Simulation summary

compound  symmetry  system  experimental value  functional  remark  result
LiPbTiH6  F-43m  +2% biaxial strain in the (001) plane, other dimensions held  -  PBE  doubtful  spin polarization P close to the Fermi level 60.19 %
Tl2CrMnCl6  P4/mmm  -3% uniaxial strain along [100], other dimensions held  -  PBE  doubtful  spin polarization P close to the Fermi level 83.21 %
CePd2Ga2  P4/nmm  +1.5% biaxial strain in the (110) plane  -  r2SCAN  -  spin polarization P close to the Fermi level 56.76 %; highest spin magnetic moment among all atomic sites 0.695 μB; energy relative to the unstrained structure 1.012 meV per atom; average in-plane stress (σ_xx + σ_yy)/2 (tensile > 0) 0.759 GPa
Co10LaNd  Pmmm  -  -  PBE  doubtful  spin polarization P close to the Fermi level -22.79 %
Pd6FeMn  Fm-3m  under biaxial strain of +1.5% in the (001) plane  -  PBEsol  doubtful  spin polarization P close to the Fermi level -24.67 %
Cr5Te8  C2/m  -1% biaxial strain in the (001) plane  -  LDA  -  spin polarization P close to the Fermi level 13.08 %; highest spin magnetic moment among all atomic sites 2.590 μB; energy relative to the unstrained structure 1.613 meV per atom; average in-plane stress (σ_xx + σ_yy)/2 (tensile > 0) -1.157 GPa
Sr2ZrRuO6  P4/mmm  at 2 GPa  -  AM05  doubtful  spin polarization P close to the Fermi level 5.32 %
VSnSe4  -  sheet, +1% uniaxial strain in its plane, at right angles to a shortest lattice vector  -  PBEsol  doubtful  spin polarization P close to the Fermi level 31.69 %; highest spin magnetic moment among all atomic sites 0.621 μB
double perovskite WCoBa2O6  -  (001) biaxial strain, ε_∥ = +1.5%, ε_⊥ = 0  unstrained WCoBa2O6 (cubic double perovskite, rock-salt ordered, Fm-3m): ordered moment = 2 μB (powder, for Co, 2 K, neutron diffraction)  r2SCAN+rVV10  -  spin polarization P close to the Fermi level -100 %; highest spin magnetic moment among all atomic sites 2.705 μB
corundum-type Mn2O3  -  -  -  PBEsol  not the ground state  spin polarization P close to the Fermi level 24.70 %; total-energy difference E − E_Ia-3 22.07 meV per atom
Mn2Sb  P4/nmm  ferromagnetic  -  PBEsol  doubtful  spin polarization P close to the Fermi level -29.16 %
Pd3VZr2Si3  Amm2  -  -  PBE  doubtful  spin polarization P close to the Fermi level 17.19 %
Cu2ZnSnO4  P-3m1  +2.25% biaxial strain in the (0001) plane  -  PBEsol  -  spin polarization P close to the Fermi level -43.57 %; highest spin magnetic moment among all atomic sites 0.167 μB; energy relative to the unstrained structure 5.160 meV per atom; average in-plane stress (σ_xx + σ_yy)/2 (tensile > 0) 2.863 GPa
cubic perovskite BaRuO3  Pm-3m  -  -  r2SCAN  -  spin polarization P close to the Fermi level -54.24 %
ReNiSr2O6  Fm-3m  -  -  PBEsol  -  spin polarization P close to the Fermi level 47.65 %
PdNi3  P63/mmc  -  -  PBE  -  spin polarization P close to the Fermi level -83.05 %; highest spin magnetic moment among all atomic sites 0.748 μB; total-energy difference E − E_Fm-3m -75.82 meV per atom